Computed values

Rh2VSn (I4/mmm, no. 139) / DFT (r2SCAN) / cell volume per atom: 15 Å3/atom; vs lab value: volume = 15.04 Å³/atom (diffraction)
fluorite-type AuGa2 / AM05 / cell volume per atom: 19 Å3/atom; vs lab value: volume = 18.57 Å³/atom (diffraction)
yttrium manganate (P63cm, no. 185) / RPBE / cell volume per atom: 13 Å3/atom; vs lab value: volume = 12.41 Å³/atom (293 K, diffraction)
Pb (Fm-3m) / revPBE+D3 / cell volume per atom: 30 Å3/atom; vs lab value: volume = 30.33 Å³/atom (diffraction)
chalcopyrite silver aluminium diselenide / optB86b-vdW / cell volume per atom: 25 Å3/atom; vs lab value: volume = 23.83 Å³/atom (diffraction)
V2C (Pbcn) / revTPSS / cell volume per atom: 11 Å3/atom; vs lab value: volume = 10.99 Å³/atom (diffraction)
alpha-ThSi2-type lanthanum disilicide / r2SCAN+D3 / cell volume per atom: 21 Å3/atom
Li2Mo2O5(SeO3)2 (Pmn21, no. 31) / r2SCAN+D4 / cell volume per atom: 13 Å3/atom
α-germanium(II) selenide / AM05 / cell volume per atom: 22 Å3/atom; vs lab value: volume = 22.57 Å³/atom (diffraction)
monoclinic lithium zirconium oxide (C2/c, no. 15) / vdW-DF2 / cell volume per atom: 11 Å3/atom
SrFe2As2 (I4/mmm) / r2SCAN+rVV10 / cell volume per atom: 20 Å3/atom; vs lab value: volume = 19.04 Å³/atom (diffraction)
RbCuZrSe3 (Cmcm, no. 63) / revTPSS / cell volume per atom: 25 Å3/atom
PrPt (Pnma, no. 62) / r2SCAN-L / cell volume per atom: 25 Å3/atom
AlV4S8 (F-43m, no. 216) / optB86b-vdW / cell volume per atom: 17 Å3/atom
Ba6SbB3S12 (P21/c, no. 14) / SCAN / cell volume per atom: 26 Å3/atom; vs lab value: volume = 25.59 Å³/atom (293 K, diffraction)
orthorhombic CuFe2S3 / BEEF-vdW / cell volume per atom: 19 Å3/atom; vs lab value: volume = 18.68 Å³/atom (diffraction)
potassium tetrahydridoborate (P42/nmc, no. 137) / revTPSS / cell volume per atom: 12 Å3/atom; vs lab value: volume = 12.01 Å³/atom (diffraction)
Tl4PbTe3 (I4/mcm) / revTPSS / cell volume per atom: 32 Å3/atom; vs lab value: volume = 31.96 Å³/atom (diffraction)
orthorhombic Ag2SO4 (Fddd) / DFT-PBE / cell volume per atom: 15 Å3/atom; vs lab value: volume = 13.40 Å³/atom (diffraction)
K2Sn2S5 (C2/c, no. 15) / optB88-vdW / cell volume per atom: 27 Å3/atom
CaZn2 (Imma, no. 74) / DFT (r2SCAN) / cell volume per atom: 21 Å3/atom
holmium ferrite (Pnma, no. 62) / r2SCAN+U / cell volume per atom: 11 Å3/atom; vs lab value: volume = 11.22 Å³/atom (diffraction)
CaIrO3 (Cmcm) / RPBE / cell volume per atom: 12 Å3/atom; vs lab value: volume = 11.34 Å³/atom (298 K, diffraction)
Pd2Ga (Pnma, no. 62) / r2SCAN0 / cell volume per atom: 14 Å3/atom; vs lab value: volume = 14.54 Å³/atom (diffraction)